Simulation summary

Within DFT-HSE06, WMoVCrC2 (#99) is found to have a formation energy per atom of 0.07 eV atom⁻¹.
Mn (#166) (under biaxial strain of -2% in the (0001) plane) was studied in MEAM (force field), where its mean atomic volume equals 12.2 Å3/atom. Measurements on unstrained Mn (I-43m) find a volume of 12.20 Å³/atom (diffraction).
Re2FeSn3 (#65) was studied in DFT-r2SCAN, where its density of electronic states g(E) within roughly 0.2 eV on either side of the Fermi level equals 0.617 states/eV per atom, its degree of spin polarisation around E_F equals 6.53 % and its maximum local spin moment equals 2.752 μ_B.
CeAgO (#129) was studied in DFT-PBEsol, where its mean atomic volume equals 18.8 Å3/atom.
Within DFT-PBEsol, ordered Y2In0.5Al0.5 (#187) (cell parameters taken from Sc4InAl) (remark: without LO-TO splitting) is found to have a highest phonon wavenumber at q = 0 (without LO–TO splitting) of 315 cm-1.
Within DFT-PBEsol, Y3ScO (#221) is found to have a mean atomic volume of 22.1 Å3/atom.
Within DFT-HSE06, AuPdSn (P4/nmm) is found to have a formation energy per atom of -0.39 eV atom⁻¹.
Within DFT-HSE06, InAu2Sb (Pm) (remark: doubtful: it relaxed to a cell whose proportions differ from the given one's by over 8%) is found to have a formation energy per atom of -0.10 eV atom⁻¹.